Simulation summary

With GGA-PBE, we obtain for a neutral Mo vacancy in KAlMo2O8 (space group P-3m1) (36-atom cell, from the pure elements) a formation energy of 12.10 eV. Calculations on MgZn5Se3Te3 (space group P3m1) with HSE06@PBE yield a theoretical largest eigenvalue gap in the neighborhood of the Fermi level of 1.477 eV and a theoretical HOMO-LUMO energy gap ΔE_HL of 1.477 eV. Calculations on a (100)-oriented surface of AlCu₃ (space group Pmmn, #59) (6.4 Å thick film) with EAM (force field) yield a surface energy per unit area of 1.20 J m-2. With r2SCAN+D3(BJ), we obtain for a two-dimensional (2D) nanosheet of WSSe (space group P3m1, #156) (layer count 2) (remark: doubtful) an electron effective mass m* of 0.33 m_0. Calculations on NbSiC2 (space group R3m) with GGA-PBE yield a lowest optical phonon frequency at Γ (imaginary shown as negative) of 140.7 cm⁻¹. Calculations on the Pb_Ge defect in MoWGeSi₃ (space group P4mm, #99) (substituted fraction x = 1/4) with GGA-PBE yield a density of electronic states g(E) within roughly 0.4 eV on either side of the Fermi level of 0.202 states/eV per atom. Calculations on a (100)-oriented surface of gallium phosphate (space group I-4, #82) (9.9 Å thick film) with GGA-PBE yield a theoretical minimum direct band gap of 3.299 eV. When bulk GaPO4 (P3121) is measured, the band gap is 7.1 eV. With mBJ, we obtain for Se substituting for As in Al2PAs (space group P-4m2) (1 in 8) a theoretical largest eigenvalue gap in the neighborhood of the Fermi level of 1.783 eV and a theoretical HOMO-LUMO energy gap ΔE_HL of 0.000 eV. With PBEsol+D3, we obtain for a (111)-oriented surface of vacancy-ordered double perovskite cesium tellurium chloride (12.1 Å thick film) (remark: doubtful: it includes the strain energy of another functional's geometry) a surface energy per unit area of 0.17 J m-2. With r2SCAN meta-GGA, we obtain for the Ti_Sc defect in L12 scandium trialuminide (12.5% Ti substitution) a length of lattice vector a of 4.069 Å, an average nearest-neighbor distance at the 12-coordinate dopant site of 2.845 Å and a per-atom volume change ΔV/V_0 of -1.285 %. Calculations on a (11-20)-oriented surface of R8 silicon (H-passivated thin film, t = 16.5 Å) with LAK yield a theoretical minimum direct band gap of 0.821 eV. Experimentally, bulk Si (diamond, Fd-3m) has a smallest direct gap of 3.3 eV (300 K). With r2SCAN meta-GGA, we obtain for the (110) surface of Pb4SnSe5 (space group I4/mmm) (9.1 Å film) (remark: doubtful: it includes the strain energy of another functional's geometry) a surface energy per unit area of 0.27 J m-2. Calculations on A15 Ta₃Sb with GGA-PBE yield a K_0 of 188 GPa. Calculations on a (110)-oriented surface of cadmium telluride (11.7 Å thick film) with PW91 yield a theoretical minimum direct band gap of 1.326 eV. Measurements on bulk CdTe (zinc blende, F-43m) find a band gap of 1.5 eV. Calculations on P substituting for Se (8-fold site) in Cu3Se2 (space group Cmm2) (1 in 12) with DFT-LDA (remark: doubtful: it includes the strain energy of another functional's geometry) yield a substitutional energy of 0.32 eV. With PET-OMAD-S (machine-learned potential), we obtain for the Vac_P⁰ defect in CuSnPF (space group P4/mmm, #123) (32 atoms per supercell, pure elements as reference) a formation energy of 0.98 eV. Calculations on Pb₂Au₄As₃Sb (space group Cm, #8) with GGA-PBEsol yield a mean As–neighbor distance (4 nearest neighbors) of 2.446 Å. With SCAN, we obtain for NbTaLu₂O₈ (space group I-4m2, #119) a theoretical band gap of 4.71 eV. Calculations on a neutral O vacancy in Sc2O3 (space group R-3c) (40-atom cell, O-rich) with MACE-MPA-0 (machine-learned potential) yield a formation energy of 6.33 eV. With PET-OMat-S (machine-learned potential), we obtain for Pd substituting for Ir (site 1 of 2) in HfTiIr2Si4 (space group Pm) (1 in 8) a substitutional energy of -0.10 eV. Calculations on the Bi_Sn defect in ordered Sn₀.₂₅Si₀.₂₅Ge₀.₅ (space group P3m1, #156) (substituted fraction x = 1/9) with DFT-LDA (remark: doubtful: it includes the strain energy of another functional's geometry) yield a substitutional energy of 0.95 eV. With PBE+D3(BJ), we obtain for a two-dimensional (2D) nanosheet of Zn₂PI (space group R3m, #160) (layer count 3) an electron effective mass m* of 0.18 m_0. With GGA-PBE, we obtain for the Cd_Te⁰ defect (site 1 of 2) in CdBe₃S₂Te₂ (space group R3m, #160) (32 atoms per supercell, pure elements as reference) a formation energy of 3.92 eV. Calculations on a two-dimensional (2D) nanosheet of tungsten dioxide with GGA-PBE yield an electron affinity χ of 4.92 eV. Calculations on the (010) surface of TaNbO5 (space group P21/m) (5.7 Å film) with GGA-PBE yield a VBM depth below vacuum of 5.99 eV. Calculations on a neutral Sb-on-As antisite in Al2AsSb (space group P-4m2) (32-atom cell, from the pure elements) with SevenNet-0 (machine-learned potential) yield a formation energy of 0.62 eV. With GGA-PBEsol, we obtain for AlGaPAs (space group Cm) a length of lattice vector a of 6.807 Å, a cell parameter along the b axis of 3.930 Å, a lattice constant c of 6.811 Å, a crystal density of 3.916 g cm⁻³, an average nearest-neighbor distance of 2.387 Å and a mean Ga–neighbor distance (4 nearest neighbors) of 2.405 Å. Calculations on a (001)-oriented surface of Ni₃Fe₂Mn (space group P2/m, #10) (6.1 Å thick film) with DFT-LDA yield a net spin moment of 1.69 Bohr magnetons per atom. Calculations on a sheet of SnGeSeTe (space group P21/m) (2 layers) with rev-vdW-DF2 yield an average nearest-neighbor distance of 2.716 Å, a distance between the outermost atomic planes of 8.830 Å and an avg. interlayer spacing of 5.970 Å. With PW91, we obtain for a (0001)-oriented surface of α-quartz germania (space group P3₁21, #152) (13.4 Å thick film) a theoretical band gap of 3.03 eV. Experiment gives bulk GeO2 (hexagonal, quartz type, P3121) a band gap of 6.6 eV. With r2SCAN+D3(BJ)-ATM, we obtain for the Sr_Ac defect in actinium chloride (space group P6₃/m, #176) (25% Sr substitution) a total spin magnetic moment of the cell of 0.999 μ_B and a largest local magnetic moment (spin contribution) of 0.109 μ_B. With GGA-PBEsol, we obtain for a two-dimensional (2D) nanosheet of ordered Mo₀.₅W₀.₅S₂ (remark: doubtful: the cell and its end members may not have kept one structure) a mixing energy relative to isostructural MoS₂ and WS₂ sheets of -2.092 meV per atom.